First-principles data

AlZnNiZr (#187) was studied in SevenNet-0 (machine-learned potential), where its volume per atom equals 15.8 Å³/atom.
Within DFT-PBEsol, SnMnF6 (#225) (remark: not the ground state) is found to have a volume per atom of 16.7 Å³/atom. As measured, SnMnF6 (R-3) has a volume of 14.93 Å³/atom (diffraction).
Within DFT (r2SCAN), NaSrSeCl (R3m) is found to have a volume per atom of 28.1 Å³/atom.
CaBaTe2 (#166) was studied in DFT (LDA), where its volume per atom equals 35.1 Å³/atom.
Within GFN1-xTB (tight binding), Al4NP3 (#115) is found to have a volume per atom of 19.1 Å³/atom.
Within hybrid DFT (HSE06), In3RhSc3Si2 (#189) is found to have a volume per atom of 19.3 Å³/atom.
La6SbAs3Se2 (C2) was studied in DFT-PBEsol, where its volume per atom equals 28.9 Å³/atom.
Within GAM, Al9NbTaMo (#42) is found to have a volume per atom of 15.2 Å³/atom.
GaRbF4 (#123) was studied in DFT-PBEsol (remark: doubtful: two programs disagree under PBEsol), where its volume per atom equals 15.9 Å³/atom.
Within DFT (r2SCAN), Sn2Cu (#12) is found to have a volume per atom of 20.8 Å³/atom.
CdBeGe2Sb4 (#82) was studied in hybrid DFT (HSE06), where its volume per atom equals 28.2 Å³/atom.
SnZnAl (#186) was studied in PET-MAD-S 1.6 (machine-learned potential), where its volume per atom equals 20.9 Å³/atom.
SiGe7 (#115) (uniaxial strain ∥ [110]: -2%) was studied in HISS, where its volume per atom equals 21.9 Å³/atom.
Nb2Ru (P-3m1) was studied in PET-OMAD-S (machine-learned potential), where its volume per atom equals 16.0 Å³/atom.
PtRuW2 (#65) was studied in hybrid DFT (HSE06), where its volume per atom equals 14.8 Å³/atom.
In2CdZnLi2Se6 (#1) was studied in sX-LDA, where its volume per atom equals 24.9 Å³/atom.
AlCu2Ba (#166) was studied in DFT (LDA), where its volume per atom equals 21.5 Å³/atom.
Al2RuY (#63) was studied in DFT-PBEsol, where its volume per atom equals 18.4 Å³/atom.
ZrTi2O (Imma) was studied in hybrid DFT (HSE06) (remark: doubtful: the cells may differ in a second way, such as a distortion that only some of them made, so their differences needn't come from the stated change), where its volume per atom equals 14.7 Å³/atom. In the lab, ZrTi2O (Cmmm) shows a volume of 15.04 Å³/atom (diffraction).
Within DFT-PBEsol, Mn3Nb2Si (#166) is found to have a volume per atom of 13.0 Å³/atom.
NiMnTaTi (#216) (biaxially strained by -0.5% in the (001) plane) was studied in DFT (r2SCAN), where its volume per atom equals 13.6 Å³/atom.
Within MACE-MPA-0 (machine-learned potential), Er3CdN (#221) is found to have a volume per atom of 21.8 Å³/atom.
Within rMS-RPBEl, RuTa2 (#139) is found to have a volume per atom of 16.4 Å³/atom.
KF2 (I4/mmm) was studied in DFT (r2SCAN), where its volume per atom equals 16.3 Å³/atom.
Within PET-OMAD-S (machine-learned potential), In3Ga3As2Sb4 (Pmm2) is found to have a volume per atom of 29.4 Å³/atom.
TaTi2SiC4 (P3m1) (-0.8% uniaxial strain along [0001]) was studied in hybrid DFT (HSE06), where its volume per atom equals 12.5 Å³/atom.
PdPt2Ir (#123) was studied in DFT (LDA), where its volume per atom equals 14.5 Å³/atom.
Within AM05, TaLaSr2O6 (#12) is found to have a volume per atom of 15.1 Å³/atom.
Within revTPSS, Sr5TeSe4 (I4/mmm) (at 1 GPa) is found to have a volume per atom of 31.5 Å³/atom.
CuCdY (#107) was studied in DFT (r2SCAN), where its volume per atom equals 20.7 Å³/atom.
CuCa2SrBa (#123) was studied in PBEsol+D3(BJ), where its volume per atom equals 37.9 Å³/atom.
Within DFT (r2SCAN), zinc-blende CoN (under 6 GPa) is found to have a volume per atom of 9.2 Å³/atom.